Simulation summary

PaPtSe (001) (space group P4/nmm, No. 129)
functional: r2SCAN+rVV10
E_vac − EF: 4.49 eV

ScTiRu2 (space group P4/mmm), (102) surface
functional: PBEsol
E_vac − EF: 4.35 eV

Ag₂O₁₀PTi₂V (space group Pna2₁, No. 33)
functional: r2SCAN+rVV10
ρ: 4.38 g cm⁻³
formation energy with respect to competing phases: 35 meV atom⁻¹
cohesive energy per atom: 5.72 eV/atom

Pd2GeAs (space group Pmn21)
functional: r2SCAN
total magnetic moment per atom: 0.00 μB per atom

boron monoxide (space group P2₁/c, No. 14)
functional: r2SCAN
computed minimum vertical gap between the valence and conduction bands: 3.83 eV

Ba₅Pd₄S (space group P4₂/mmc, No. 131)
functional: PBEsol
bulk modulus K: 36 GPa

half-Heusler CoHfSb
functional: optB86b-vdW
ρ: 10.90 g cm⁻³
formation energy with respect to competing phases: -252 meV atom⁻¹

Ca₃HgO₄ (space group R-3, No. 148)
functional: r2SCAN
volume: 13.9 Å^3/atom

Br₄MoRb (space group P2₁/c, No. 14)
functional: r2SCAN
E_f: -1.21 eV/atom

B₆LiSiZn (space group Cmce, No. 64)
functional: r2SCAN
total magnetic moment per atom: 0.00 μB per atom

AsCs₃Te₄ (space group Pnma, No. 62)
functional: r2SCAN+rVV10
total magnetic moment per atom: 0.00 μB per atom

calcium magnesium silicide (100) (space group Pnma, No. 62)
functional: r2SCAN
ionisation energy: 2.09 eV

O₈SnTe₃ (301) (space group Ia-3, No. 206)
functional: r2SCAN+rVV10
surface formation energy: 0.85 J m-2

AsO₂Tl (space group Pbcm, No. 57)
functional: r2SCAN
ρ: 6.40 g cm⁻³
formation energy with respect to competing phases: 67 meV atom⁻¹
cohesive energy per atom: 3.74 eV/atom

As₂Ca₂Zn (space group Pm, No. 6)
functional: r2SCAN
E_f: -1.14 eV/atom

BaHO₂Ti (space group P4/mmm, No. 123), double counting: following, bands: r2scan, kelvin: 600
functional: r2SCAN+DMFT at 600 K, paramagnetic, with an assumed rate for phonons
ρ(T = 600 K) calculated within DMFT: 197 μΩ cm

CaNa₄Pd (space group Cmcm, No. 63)
functional: r2SCAN, for the best-conducting or the mean polarisation
energy ħω_pl of the lowest plasma resonance (highest-conductivity or mean polarisation): 6.80 eV

AcPtSb (space group P6₃/mmc, No. 194)
functional: r2SCAN
ρ: 10.99 g cm⁻³
formation energy with respect to competing phases: -113 meV atom⁻¹
cohesive energy per atom: 5.24 eV/atom
total DOS at the Fermi energy: 0.20 per eV per atom

Cu₅Te₄ (space group P4mm, No. 99)
functional: r2SCAN
volume: 21.3 Å^3/atom

Al₂NbV (space group P4/mmm, No. 123)
functional: r2SCAN
bulk modulus K: 143 GPa

AsGe₂In (space group Pmn2₁, No. 31)
functional: r2SCAN+rVV10
E_f: -0.12 eV/atom

rhodium vanadate (space group Cmcm, No. 63)
functional: r2SCAN
volume: 12.0 Å^3/atom

BiLa₃Te₂ (01-14) (space group P-3m1, No. 164)
functional: r2SCAN+rVV10
E_vac − EF: 3.08 eV

Al₂LiSc (space group Fm-3m, No. 225)
functional: r2SCAN+rVV10
E_f: -0.25 eV/atom

FN₂Ti₂ (space group C2/m, No. 12)
functional: r2SCAN
volume: 10.9 Å^3/atom

AlVO4 (space group Cmcm)
functional: G0W0@r2SCAN
computed difference between the direct and fundamental G0W0 band gaps without excitonic effects: 0.00 eV

N₂ScTi₂V (space group Amm2, No. 38)
functional: r2SCAN
maximum local magnetic moment: 0.69 μB
saturation magnetization: 0.00 T
absolute spin polarisation at the Fermi level: 0.00 %
energy advantage of parallel spin alignment over the best alternative arrangement: -29 meV per magnetic atom

BaLa₂S₂Si₂ (space group R-3m, No. 166)
functional: r2SCAN
volume: 25.8 Å^3/atom

CsF₉NaO₂Y₃ (011) (space group Amm2, No. 38)
functional: r2SCAN+rVV10
remark: may be polar
surface formation energy: 0.79 J m-2

Ca₄H₁₂MgNi₃ (space group Im-3m, No. 229)
functional: r2SCAN
shear modulus: 50 GPa
elastic modulus (E): 125 GPa

AlCo₆Ge (space group P4/mmm, No. 123)
functional: r2SCAN
maximum local magnetic moment: 1.98 μB
saturation magnetization: 1.18 T
absolute spin polarisation at the Fermi level: 15 %
energy advantage of parallel spin alignment over the best alternative arrangement: 150 meV per magnetic atom

delafossite-type CuN₂Nb
functional: r2SCAN
computed electronic band gap: 0.46 eV
experiment: optical gap 1.3 eV (optical absorption onset)